evGW0 from PBE run on K2O2 (space group Immm, #71) finished: minimum direct band gap (evGW0) = 5.67 eV
HSE run on TeO2 (space group P62, #171) finished: magnetic moment = 0.00 μ_B/atom
HSE run on CsAt (space group Fm-3m, #225) finished: calculated bandgap = 4.12 eV
r2SCAN with independent particles and r2SCAN's gap run on NaLi2As (space group P63/mmc) finished: high-frequency dielectric constant ε_∞ in the independent-particle approximation = 7.21, spread in the absorption edge across light polarizations = 0.30 eV
GGA-PBE run on PdPtAs (space group P-62m, #189) finished: formation energy from the elements = -0.25 eV/atom
r2SCAN+rVV10 run on Rb2B2Se7 (space group C2/c) finished: mass per unit volume = 4.09 g/cm^3, E_compound − E_competing phases = -12 meV atom⁻¹, cohesive energy = 3.63 eV/atom
r2SCAN+rVV10 run on ThGeS (space group I4/mmm, #139) finished: volume per atom = 22.3 Å3/atom [measured: volume 22.18 Å³/atom (diffraction)]
r²SCAN run on PbHgF4 (space group R-3m, #166) finished: magnetic moment = 0.00 μ_B/atom
r2SCAN, of the electrons alone, at long wavelengths run on Sr2ScTaO6 (space group I4/m, #87) finished: optical index n = 2.073, Δn = 0.020
GGA-PBEsol run on ScRhPdPb (space group I-4m2, #119) finished: volume per atom = 17.2 Å3/atom
r²SCAN run on Mg2Hg (space group Pnma, #62) finished: volume per atom = 20.9 Å3/atom [measured: volume 21.05 Å³/atom (diffraction)]
a learned potential, Reuss's bound at 300 K, on a structure that the potential relaxed and DFT didn't run on TbPd2AsP (space group I4mm, #107) finished: MLIP-predicted bulk modulus (Reuss average) at 300 K = 123.2 GPa